DFT results

InAl3As4 (010) surface (No. 8), t_film = 10.2 Å by HSE06@PBE => electron affinity 4.17 eV
rhombohedral BiI3 (R-3), sheet, 2 layers by HSE06@PBE => electron affinity 3.71 eV
wurtzite ZnO (P63mc), (10-10) surface, 11.2 Å film by PBE+D3(BJ) => electron affinity 4.83 eV [observed: electron affinity = 4.6 eV ((10-10) face)]
WMoTe4 (No. 59), two-dimensional structure, N = 4 layers by r2SCAN+rVV10 => electron affinity 3.93 eV
HgZnSe2 (11-20) surface (No. 156), t_film = 6.2 Å by HSE06 => electron affinity 3.92 eV
LiSbTe2 (10-10) surface (No. 164), t_film = 11.1 Å by PBEsol => electron affinity 4.23 eV
AgInTe2 (110) surface (No. 122), t_film = 7.0 Å by PBEsol => electron affinity 4.23 eV
ScTaO4 (Cmmm), (100) surface, 13.3 Å film by PBE => electron affinity 5.80 eV
3R-WS2 (No. 160), two-dimensional structure, N = 2 layers by PBE+D3(BJ) (remark: doubtful) => electron affinity 3.80 eV
Si2GeSn (11-20) surface (No. 156), 4.1 Å film with H-terminated surfaces by r2SCAN => electron affinity 2.53 eV
HfO2, (001) surface slab, roughly 8 angstroms thick by PBEsol => electron affinity 2.06 eV
MgZn4O5 (100) surface (No. 82), t_film = 3.6 Å by PBEsol => electron affinity 4.90 eV [observed: Zn0.8Mg0.2O (P63mc): electron affinity = 3.7 eV (film, UPS and UV-vis Tauc gap)]
ZnSiP2 (11-20) surface (No. 160), t_film = 3.8 Å by PBE => electron affinity 4.29 eV
In3GaN4 (010) surface (No. 8), t_film = 8.6 Å by SCAN => electron affinity 4.85 eV
MgZnO2 (11-20) surface (No. 160), t_film = 8.2 Å by PBE => electron affinity 3.61 eV
InP, (110) surface slab, thickness ~8 Å, Sb replacing the outermost P atoms by r2SCAN => electron affinity 3.64 eV